Calculated properties

* orthorhombic silicon(IV) selenide (Ibam): PBE+D3 volume per atom 28.5 Å^3/atom; vs experimental value: volume 28.25 Å³/atom (diffraction)
* MoCrO4 (Cmmm): PBE (remark: doubtful: the cell's symmetry or starting geometry may have kept it from a lower structure) volume per atom 10.5 Å^3/atom
* hexagonal ordered W0.125Mo0.875N (P-6m2), +1.6% equibiaxial strain in (0001): PBE volume per atom 10.3 Å^3/atom
* trigonal Mo2W (P-3m1): MACE-MPA-0 (machine-learned potential) volume per atom 16.3 Å^3/atom
* tetragonal LaMoNaO5 (P4/nmm), at 3 GPa: PET-OMat-S (machine-learned potential) volume per atom 15.0 Å^3/atom
* LiSbTe2 (C2): LDA volume per atom 27.5 Å^3/atom
* tetragonal BiMnNa (P4/nmm), +0.75% equibiaxial strain in (110): r²SCAN volume per atom 26.5 Å^3/atom
* Sr4VOsO8 (Cmmm): PBE+U volume per atom 14.0 Å^3/atom
* ZrGeSi2O8 (I-4): PBEsol volume per atom 9.4 Å^3/atom
* rhombohedral InO3Sc (R32): PBEsol volume per atom 12.2 Å^3/atom
* hexagonal germanium(II) selenide (P6_3mc): rev-vdW-DF2 volume per atom 28.6 Å^3/atom; vs experimental value: GeSe (Pnma): volume 22.57 Å³/atom (diffraction)
* hexagonal magnesium diiodide (P6_3/mmc): vdW-DF-cx volume per atom 41.6 Å^3/atom; vs experimental value: MgI2 (P-3m1): volume 34.18 Å³/atom (150 K, diffraction)
* AgAl (Pm), +3% biaxial strain in the (001) plane: EAM (force field) volume per atom 17.0 Å^3/atom; vs experimental value: unstrained AgAl (R-3m): volume 17.18 Å³/atom (diffraction)
* YTlBr4 (Cmmm): PET-OMAD-S (machine-learned potential) volume per atom 37.5 Å^3/atom
* tetragonal MgO2Sn (P4mm), at 4 GPa: rev-vdW-DF2 volume per atom 14.7 Å^3/atom
* monoclinic ordered Cd0.5Zn0.5S0.125Te0.875 (Cm): MACE-MPA-0+D3(BJ) (machine-learned potential) volume per atom 30.4 Å^3/atom
* tetragonal hydrogen chloride (I4mm), at 4 GPa: rev-vdW-DF2 volume per atom 14.7 Å^3/atom; vs experimental value: HCl (Cmc21) at ambient pressure: volume 19.77 Å³/atom (diffraction)
* monoclinic HfMoSi6Ta (P2): SevenNet-0 (machine-learned potential) volume per atom 14.7 Å^3/atom
* cubic trimagnesium diantimonide (Pn-3m): PBE volume per atom 29.7 Å^3/atom; vs experimental value: Mg3Sb2 (P-3m1): volume 26.18 Å³/atom (diffraction)
* cubic Mg7Nb (Fm-3m): PBE volume per atom 21.2 Å^3/atom
* orthorhombic VW (Cmmm): revPBE volume per atom 15.0 Å^3/atom
* rock-salt HfC (Fm-3m): r²SCAN volume per atom 12.4 Å^3/atom
* Mg2CdZnO4 (P4/mmm), at 3 GPa: PET-MAD-S 1.6 (machine-learned potential) volume per atom 10.4 Å^3/atom
* cubic Ta7W (Im-3m), +3% equibiaxial strain in (001): EAM (force field) volume per atom 18.1 Å^3/atom